Within rev-vdW-DF2, AgPt (P4/mmm) (remark: doubtful) is found to have a density of states within about 0.4 eV of the Fermi energy of 0.670 states/eV per atom.
Within r2SCAN, YFe<sub>2</sub>B<sub>2</sub> (I4/mmm, No. 139) is found to have a density of states within about 0.4 eV of the Fermi energy of 0.542 states/eV per atom, a spin polarization near the Fermi level of -48.86 % and a max. atomic spin moment m<sub>s</sub> of 1.207 μ_B.
Experiment gives ZnTe (F-43m) an electron affinity of 3.5 eV (300 K). The (110) surface plane of zinc blende ZnTe (d<sub>slab</sub> = 8.6 Å) was studied in SCAN, where its electron affinity χ equals 3.16 eV.
Within SCAN, Cd3PbSe4 (Pm-3m) is found to have a density of states within about 0.4 eV of the Fermi energy of 0.131 states/eV per atom.
Within HSE06, the (010) surface plane of In<sub>2</sub>AlPSb<sub>2</sub> (Imm2, No. 44) (d<sub>slab</sub> = 8.8 Å) is found to have an electron affinity χ of 3.85 eV.
Within PET-OMAD-S (machine-learned potential), an ultrathin sheet of palladium thiophosphate (Pd<sub>3</sub>P<sub>2</sub>S<sub>8</sub>) (P-3m1, No. 164) (1L nanosheet) (remark: doubtful: it includes the strain energy of another functional's geometry) is found to have a heat of formation of -0.31 eV atom⁻¹.
Within rev-vdW-DF2, HfSeS (Cm) is found to have a V/N of 23.3 Å³ per atom.
The (10-10) surface plane of platinum ditelluride (PtTe<sub>2</sub>) (P-3m1, No. 164) (d<sub>slab</sub> = 3.5 Å) was studied in LDA, where its E<sub>vac</sub> − E<sub>VBM</sub> equals 4.89 eV.
The (101) surface plane of RhPt (P4/mmm, No. 123) (d<sub>slab</sub> = 11.3 Å) was studied in LDA (remark: doubtful: it includes the strain energy of another functional's geometry), where its E<sub>surf</sub> equals 2.33 J/m2.
Within optB88-vdW, a neutral silicon antisite on the titanium site (Si<sub>Ti</sub>) in C49-titanium disilicide (cell size N<sub>atoms</sub> = 30) is found to have a density of states within about 0.4 eV of the Fermi energy of 0.307 states/eV per atom.
ordered Hf<sub>0.5</sub>Ti<sub>0.5</sub>N (P4/mmm, No. 123) was studied in LDA, where its heat of formation equals -2.21 eV atom⁻¹.
ZrSnSi<sub>2</sub>SO<sub>7</sub> (Cm, No. 8) was studied in LDA, where its conduction-band effective mass equals 0.54 m_e.
When LaFeSi (P4/nmm) is measured, the work function is 3.2 eV (powder). The (100) surface plane of LaFeSi (P4/nmm, No. 129) (d<sub>slab</sub> = 8.1 Å) was studied in r2SCAN (remark: doubtful), where its work function φ equals 3.16 eV.
Experiment gives Al3GaO6 (alloy, R-3c) a band gap of 7.88 eV (film, XPS energy-loss onset). Al3GaO6 (Cm) was studied in r2SCAN, where its theoretical largest gap near E<sub>F</sub> equals 4.763 eV and its theoretical energy gap between occupied and unoccupied states equals 4.763 eV.
As measured, InP (zincblende, F-43m) has an electron affinity of 4.38 eV. Within HSE06@PBE, the (10-10) surface plane of WZ indium(III) phosphide (d<sub>slab</sub> = 3.6 Å) is found to have an electron affinity χ of 3.41 eV.
The (100) surface of RhCuAl4 (I422) (9.0 Å film) was studied in revPBE, where its work function φ equals 4.07 eV.